When NiFeO₃(OH) (#7) is calculated with r2SCAN+rVV10, the K_0 is 202 GPa.
When Cs₅AuSeI₂ (#129) is calculated with r2SCAN+rVV10, the ρ is 4.84 g cm⁻³, the energy relative to competing phases is 39 meV atom⁻¹ and the cohesive energy is 2.75 eV/atom.
We ran r2SCAN+D3 on YSeCl (#62) and found that its ρ is 5.12 g cm⁻³ and its energy relative to competing phases is 41 meV atom⁻¹.
We ran HSE06 hybrid DFT on delafossite LaCuO2 (R-3m) and found that its atomic volume is 18.1 Å3/atom. Measurements on it find a volume of 18.10 Å³/atom (diffraction).
We ran r2SCAN meta-GGA on NaFeSiF₇ (#74) and found that its computed minimum direct energy gap is 1.44 eV.
We ran r2SCAN+U on manganese ferrite (MnFe₂O₄) (#2) and found that its E_form is -1.78 eV/atom. Measurements on MnFe2O4 (Fd-3m) find a formation enthalpy of -1226.3 kJ/mol (298 K).
When potassium calcium chloride (KCaCl₃) (#221) is calculated with G0W0@r2SCAN, the lowest direct QP gap from one-shot GW starting from r2SCAN is 8.23 eV and the smallest vertical gap minus band gap by single-shot GW on r2SCAN orbitals is 0.30 eV.
We ran r2SCAN+rVV10 on TiTaC₂ (#166) and found that its computed band gap E_g is 0.00 eV.
We ran G0W0@r2SCAN on Na₃TaTe₄ (#215) and found that its computed minimum direct gap minus fundamental gap from G0W0, excluding exciton binding is 0.20 eV.
We ran HSE06 hybrid DFT on lanthanum metaborate (LaB₃O₆) (#5) and found that its computed band gap E_g is 6.50 eV.
When AgRuF₆ (#132) is calculated with DFT (PBE), the atomic volume is 15.0 Å3/atom.
We ran HSE06 hybrid DFT on BaLu₂HfO₆ (#146) and found that its atomic volume is 14.4 Å3/atom.
When double perovskite Ba₂DySbO₆ is calculated with r2SCAN meta-GGA (remark: 4f moments left out), the magnetic moment is 0.00 μB per atom.
When NaHfMnH₆ (#216) is calculated with DFT (PBE), the atomic volume is 7.7 Å3/atom.
We ran HSE06 hybrid DFT on rubidium hexafluorobismuthate (RbBiF₆) (#149) and found that its magnetic moment is 0.00 μB per atom.
We ran r2SCAN+U on lithium manganese phosphate (LiMnPO₄) (#82) and found that its E_form is -2.50 eV/atom.
When TlVHBr₂ (#5) is calculated with r2SCAN+U+rVV10, the maximum on-site magnetic moment is 1.90 μ_B, the magnetization is 0.00 T and the lowest energy among non-FM spin configurations, referenced to FM is -170.4 meV per magnetic atom.
We ran r2SCAN meta-GGA on Pd₂F₅ (#5) and found that its computed minimum direct energy gap is 0.80 eV.
When NaNO2 (Imm2) is calculated with r2SCANh, the magnetic moment is 0.00 μB per atom.
We ran r2SCAN+U on KU₂O₆ (#129) and found that its ρ is 6.69 g cm⁻³.
When Os₅ZnB₄ (#187) is calculated with DFT (PBE), the magnetic moment is 0.00 μB per atom.
We ran r2SCAN meta-GGA on Ti5ZnSb2 (I4/mcm) and found that its E_form is -0.50 eV/atom.
We ran DFT (PBE) on HoAuGe (P63mc) and found that its E_form is -0.83 eV/atom.
When AgRuO₃ (#167) is calculated with r2SCAN meta-GGA, the E_form is -0.80 eV/atom.
When C₂NCl₃ (#160) is calculated with r2SCAN+D4, the E_form is 0.10 eV/atom.
When BaMg₂ (#194) is calculated with r2SCAN meta-GGA, the E_form is -0.10 eV/atom. Measurements on BaMg2 (P63/mmc) find a formation enthalpy of -6.4 kJ/mol (MgZn2 type (C14), 298 K).
When Pb₂CdUO₆ (#14) is calculated with r2SCAN meta-GGA, the magnetic moment is 0.00 μB per atom.
When RbFe(SO₄)₂ (#12) is calculated with r2SCAN meta-GGA, the ρ is 2.98 g cm⁻³, the energy relative to competing phases is 23 meV atom⁻¹ and the cohesive energy is 4.51 eV/atom.
We ran r2SCAN meta-GGA on La2IrSi (Amm2) and found that its E_form is -0.83 eV/atom.
When Ti3Br8 (C2) is calculated with r2SCAN+rVV10, the magnetic moment is 0.00 μB per atom.
When NaSmTiO4 (P4/nmm) is calculated with r2SCAN meta-GGA, the E_form is -3.25 eV/atom.
We ran DFT (PBE) on Ti2OsIrCu (I4mm) and found that its ρ is 12.46 g cm⁻³, its cohesive energy is 6.51 eV/atom and its DOS(E_F) is 0.17 per eV per atom.